Simulation summary

Compound	Symmetry	Case	Method	Remark	Result	expt.
2H-SiC	P63mc, no. 186	neutral antisite carbon on the silicon sublattice (CSi), 36-atom cell, C-rich	GGA-PBEsol	-	defect formation enthalpy ΔHf 3.04 eV	-
KLiTaNbO6	R3	Ba substituting for K, 1 in 4	r²SCAN	doubtful	energy of substitution -1.55 eV	-
PtGe2 (100)	Pnnm, no. 58	5.8 Å film	GGA-PBEsol	-	surface energy per unit area 1.67 J m-2	-
fergusonite YNbO4	C2/c	(010) surface, 10.9 Å film	GGA-PBE	doubtful: it includes the strain energy of another functional's geometry	surface energy per unit area 1.07 J m-2	-
Co6MoSi6 (10-11)	P6/mmm, no. 191	3.7 Å film	GGA-PBE	-	WF 4.76 eV	-
BaSrBi (010)	Imm2, no. 44	5.3 Å film	PET-MAD-S 1.6 (machine-learned potential)	-	surface energy per unit area 0.36 J m-2	-
MnSe	R-3m, no. 166	iron atom occupying a manganese lattice site (FeMn), 1 in 14	GGA-PBEsol	-	net spin magnetisation per cell 1 Bohr magnetons; maximum atom-resolved spin moment 4.272 Bohr magnetons	-
WZ GaAs (10-10)	-	7.0 Å film	GGA-PBE	-	surface energy per unit area 0.47 J m-2	GaAs (F-43m): surface energy = 0.73 J/m² (single crystal, (110) face, indentation bend fracture)
KNaSb2O6	R3, no. 146	-	WC	doubtful: it includes the strain energy of another functional's geometry	formation energy referenced to the R-3 phases of NaSbO3 and KSbO3 13.51 meV/atom	-
NbN	I41md	-	SevenNet-0 (machine-learned potential)	-	isotropic shear modulus μ (Hill approximation) 144.2 GPa; VRH Young's modulus 374.5 GPa; elastic tensor component C11 558.5 GPa; elastic tensor component C12 214.7 GPa; elastic tensor component C13 195.2 GPa; elastic tensor component C33 470.6 GPa	NbN (phase not stated): shear modulus = 156 GPa (isotropic average); NbN (ε, hexagonal, P63/mmc): Young's modulus = 480 GPa
zinc-blende InP	F-43m	neutral In vacancy, 32-atom cell, P-rich	r²SCAN	-	defect formation enthalpy ΔHf 4.08 eV	-
HfO2	P42/nmc	(101) surface, 8.8 Å film	PBE0@PBE	-	theoretical band-gap energy 6.88 eV	bulk HfO2 (P21/c): band gap = 5.9 eV
anti-CdI2-type Ag2F (11-20)	-	7.6 Å film	GGA-PBE	-	mean distance to the closest neighbouring atom 2.458 angstrom; film thickness (nucleus to nucleus) 6.231 angstrom; minimum nearest-neighbour distance 2.443 angstrom	-
marcasite-type FeP2 (010)	Pnnm, no. 58	8.5 Å film	r²SCAN	doubtful	WF 5.32 eV	-
NaLiNb2O6	C2/c, no. 15	-	SCAN	doubtful: it includes the strain energy of another functional's geometry	formation enthalpy -2.66 eV per atom	-
hexagonal InN	-	-	r²SCAN	doubtful: the gap is so narrow that the bands may be crossed or inverted	theoretical Eg (direct) 0.115 eV	band gap = 0.7 eV (300 K, direct)
GeSeS	I212121	-	PBE0	doubtful: it includes the strain energy of another functional's geometry	formation energy referenced to the I-42d phases of GeSe2 and GeS2 6.198 meV/atom	-
Ag2HfWS6	R3, no. 146	neutral antisite hafnium on the silver sublattice (HfAg) (6-fold site), 30-atom cell	GGA-PBE	-	theoretical highest occupied to lowest unoccupied eigenvalue gap 0.000 eV	-
InSb	-	(110) film, about 9 Å thick, with As for the outermost Sb	GGA-PBE	-	mean distance to the closest neighbouring atom 2.739 angstrom; z_max − z_min of the atomic positions 7.119 angstrom; distance from a substituted site to the nearest host atom in the film 2.684 angstrom	-
ordered GaP0.5As0.5 (11-20)	R3m, no. 160	5.8 Å film	GGA-PBE	doubtful: it includes the strain energy of another functional's geometry	surface energy per unit area 0.68 J m-2	-
ordered Sc0.8In0.2N (110)	I4/mmm, no. 139	9.0 Å film	GGA-PBEsol	-	electron affinity (EA) 3.08 eV	-
θ-Al2O3 (110)	-	8.6 Å film	CHGNet 0.3.0 (machine-learned potential)	-	surface energy per unit area 1.52 J m-2	Al2O3 (phase not stated): mean surface energy = 0.905 J/m² (polycrystal)
half-Heusler YAuPb	-	-	PET-MAD-S 1.6 (machine-learned potential)	-	volume 26.2 Å³/atom	volume = 25.39 Å³/atom (diffraction)
HfPtSi	Pnma	-	GGA-PBEsol	-	length of lattice vector a 6.525 angstrom; b-axis lattice constant 3.865 angstrom; c-axis lattice parameter 7.494 angstrom	a = 6.55, b = 3.881, c = 7.505 Å (quoted from experiment, on the paper's own axes)
Li3Bi	P63/mmc	(0001) surface, 8.5 Å film	PET-MAD-S 1.6 (machine-learned potential)	-	surface energy per unit area 0.39 J m-2	-
low quartz (SiO2)	-	nitrogen atom occupying an oxygen lattice site (NO), 16.7% N	GGA-PBEsol	doubtful	maximum atom-resolved spin moment 0.508 Bohr magnetons	-
CoCl2	P-3m1, no. 164	atomically thin sheet, 2 layers	TPSS	-	IP 6.58 eV	-
AlB5N6	Cm	neutral O interstitial, 36-atom cell, from the pure elements	GGA-PBE	doubtful: it includes the strain energy of another functional's geometry	defect formation enthalpy ΔHf 0.53 eV	-
HfZrSi2O8	I-4m2, no. 119	aluminum atom occupying a silicon lattice site (AlSi) (site 1 of 2), 1 in 6	GGA-PBE	doubtful	energy of substitution 2.59 eV	-
HfZr	P-6m2	Sc substituting for Zr, 1 in 18	PET-OMat-S (machine-learned potential)	-	energy of substitution -0.10 eV	-
Mg2Cd4Se3Te3	P3m1, no. 156	gallium atom occupying a cadmium lattice site (GaCd) (site 2 of 4), 1 in 12	MACE-MPA-0 (machine-learned potential)	-	energy of substitution 0.77 eV	-
Nb3Au	Pm-3n	Cu substituting for Au, 1 in 8	PET-OMAD-S (machine-learned potential)	-	energy of substitution 0.97 eV	-